Computed values

1. R8 Ge (R-3), -1.5% (11-20) biaxial strain: Tersoff (force field) mean atomic volume 20.3 Å^3/atom; vs lab value: unstrained Ge (Fd-3m): volume = 22.63 Å³/atom (diffraction)
2. rhombohedral Li<sub>2</sub>BiAsO<sub>6</sub> (R3): PBEsol computed E<sub>g</sub>^dir 1.779 eV
3. rhombohedral Au<sub>5</sub>Ga (R32), +2% (11-20) biaxial strain: MACE-MPA-0 (machine-learned potential) mean atomic volume 18.0 Å^3/atom
4. BaSrHf2O6 (Pmm2, No. 25): PBE mean atomic volume 14.6 Å^3/atom
5. hexagonal ZnO (P6<sub>3</sub>/mmc): HSE06@PBE computed E<sub>g</sub>^dir 2.380 eV; vs lab value: ZnO (wurtzite, P63mc): band gap = 3.37 eV (bulk)
6. rhombohedral Cu<sub>6</sub>Hg<sub>3</sub>As<sub>4</sub>S<sub>12</sub> (R3), +1.5% strain applied along the [0001] axis: PBE (remark: doubtful: the gap is so narrow that the bands may be inverted) hole conductivity effective mass (directional harmonic mean) 0.203 m_0
7. orthorhombic WNb (Cmmm): PET-OMat-S (machine-learned potential) mean atomic volume 17.1 Å^3/atom
8. monoclinic ZrV<sub>3</sub>Si<sub>4</sub> (Pm): PBE V-site bond length averaged over the 7 nearest neighbours 2.567 Å
9. orthorhombic Ag<sub>2</sub>Nb<sub>3</sub>S<sub>6</sub>Te (Amm2): r²SCAN maximum distance from Ag to its first-shell neighbors 2.555 Å
10. cubic AgNbO<sub>3</sub>: PBEsol computed energy gap 1.38 eV; vs lab value: AgNbO3 (Pbcm): band gap = 2.8 eV (polycrystal, UV-vis absorption)
11. rhombohedral AuGaSSe (R3m), in the AuInSSe lattice: PBE+D3(BJ) average nearest-neighbor distance 2.406 Å, Ga-site bond length averaged over the 4 nearest neighbours 2.519 Å
12. InGaO3 (Cm), +2% uniaxial strain along [001]: PBEsol maximum distance from Ga to its first-shell neighbors 2.095 Å, mean ε<sub>trans</sub> -0.880 %
13. SnBiSbTe<sub>4</sub>, two-dimensional (2D) nanosheet: HSEsol (remark: doubtful) E<sub>vac</sub> − E<sub>VBM</sub> 5.38 eV
14. trigonal SiGe (P3m1), +1.6% (0001) biaxial strain: optB88-vdW computed energy gap 0.23 eV; vs lab value: Si0.5Ge0.5 (alloy, amorphous): optical gap = 1.43 eV (film, hydrogenated a-Si,Ge:H, about 50 at.% Ge, magnetron sputtered, Tauc plot)
15. hexagonal LaAg<sub>2</sub>Al<sub>3</sub> (P6/mmm): r²SCAN electronic DOS in a window of about ±0.2 eV centered on the Fermi energy 0.275 states/eV per atom, G<sub>H</sub> 54.97 GPa, Young's modulus (Voigt–Reuss–Hill average) 137.3 GPa, elastic constant C<sub>11</sub> 155.3 GPa, elastic constant C<sub>12</sub> 54.23 GPa, elastic constant C<sub>13</sub> 55.69 GPa
16. monoclinic Ga<sub>3</sub>AlN<sub>2</sub>AsP (Cm), -1.5% (010) biaxial strain: PET-OMat-S (machine-learned potential) mean atomic volume 15.9 Å^3/atom